Calculated properties

With MACE-MPA-0 (machine-learned potential), we obtain for GdScO3 (space group P21/m) (remark: without LO-TO splitting) an ω_max(Γ) of 587 cm-1. Experimentally, GdScO3 (Pnma) has a highest zone-centre phonon of 669 cm⁻¹ (single crystal, polarized Raman scattering at room temperature). Calculations on I incorporated on the Te sublattice (I_Te) (site 1 of 7) in HgTe7Zn6 (space group P1) (1 in every 14 substituted) with r2SCAN+SOC (remark: doubtful: it includes the strain energy of another functional's geometry) yield an energy of substitution of 0.96 eV. With r2SCAN meta-GGA, we obtain for a neutral Ni vacancy (site 3 of 3) in Ni7Sn (space group P-6m2) (24-atom cell, Ni-rich) a defect formation energy of 0.98 eV. With DFT-LDA, we obtain for GeSnTe3 (space group P-31m) an average DOS within approximately ±0.2 eV of the Fermi level of 0.400 states/eV per atom. With PET-OMat-S (machine-learned potential), we obtain for the (110) face of Pd5Pt4Zn4 (space group I4/m) (t_film = 13.7 Å) a specific surface energy of 1.56 J/m2. Calculations on a neutral Zr vacancy (V_Zr) (site 2 of 3) in C8Hf5Zr3 (space group P3m1) (48-atom supercell, referenced to the pure elements) with r2SCAN+SOC (remark: doubtful: it includes the strain energy of another functional's geometry) yield a defect formation energy of 8.03 eV. With DFT (PBEsol), we obtain for Cd incorporated on the Au sublattice (Cd_Au) in AuPd2 (space group I4/mmm) (1 in every 9 substituted) an average DOS within approximately ±0.4 eV of the Fermi level of 1.145 states/eV per atom. Calculations on a neutral Si vacancy (site 2 of 4) in Sn2Si2Ge3 (space group P1) (42-atom cell) with DFT-LDA yield a calculated energy gap between occupied and unoccupied states of 0.000 eV. Calculations on Lu incorporated on the Sc sublattice (Lu_Sc) in Al3Sc4Ti (space group P4/mmm) (1 in every 16 substituted) with SevenNet-0 (machine-learned potential) (remark: doubtful: it relaxed to a cell whose proportions differ from the given one's by over 8%) yield an energy of substitution of 0.05 eV. Calculations on AuCuLi8 (space group I41/a) with HSEsol+SOC (remark: doubtful: it includes the strain energy of another functional's geometry) yield an AuLi4–CuLi4 mixing energy (I4/m endmembers as reference) of -0.207 meV/atom. With r2SCAN meta-GGA, we obtain for N3Ta3V (space group Fmm2) a mass per unit volume of 13.31 g cm⁻³, an average nearest-neighbour interatomic distance of 2.141 angstrom, a mean separation ⟨d⟩ between vanadium and its 4 closest neighbors of 2.165 angstrom and a mean separation ⟨d⟩ between tantalum and its 4 closest neighbors of 2.150 angstrom. Calculations on the (100) face of Co2Ga2Sr (space group I4/mmm) (t_film = 6.2 Å) with HSE06 hybrid DFT (remark: doubtful) yield a spin polarisation in the vicinity of the Fermi level of -2.70 %.